Re2V5B8 [Immm, No. 71] / DFT-PBE / shear modulus: 220 GPa / Young's modulus: 532 GPa
ReCrF7 [I4mm, No. 107] / r2SCAN+U / formation energy: -2.5 eV per atom
Ni8Mn5Ge3 [Pm-3m, No. 221] / r2SCAN+rVV10 / density: 8.31 g/cm³ / energy above competing phases: 41 meV/atom / cohesive energy: 4.58 eV/atom / states at Fermi level: 0.66 per eV per atom
half-Heusler SnPtZr / DFT-PBE / density: 10.21 g/cm³ / energy above competing phases: -199 meV/atom / cohesive energy: 5.99 eV/atom
NpLuF6 [Pmn21, No. 31] / DFT-r2SCAN (remark: the magnetic order is undecided) / largest atomic moment: 3.49 μB / magnetisation: 0.00 T / lead of parallel spins over the best other order: 0.0 meV per magnetic atom
Sm3B2N4 [Immm, No. 71] / DFT-PBE / density: 7.54 g/cm³ / energy above competing phases: 0 meV/atom / states at Fermi level: 0.12 per eV per atom
Tl4GaCl5 [R-3m] / DFT-PBE / magnetic moment: 0.0 μB per atom
Zn2TiO4 [Imma] / DFT-PBE / shear modulus: 59 GPa / Young's modulus: 157 GPa
Al3CdLa2 [R-3m, No. 166] / DFT-r2SCAN / magnetic moment: 0.0 μB per atom
chalcopyrite CuGaS2 [I-42d] / DD-r2SCANH with spin-orbit coupling / calculated band gap: 2.2 eV; vs measured: band gap 2.43 eV
NiBa2TeO6 [P-3m1, No. 164] / r2SCAN+U / volume: 15 Å³ per atom; vs measured: NiBa2TeO6 (R-3m): volume 13.87 Å³/atom (diffraction)
Fe2Fr7Cl11 [C2/m, No. 12] / r2SCAN+U+rVV10 / volume: 33 Å³ per atom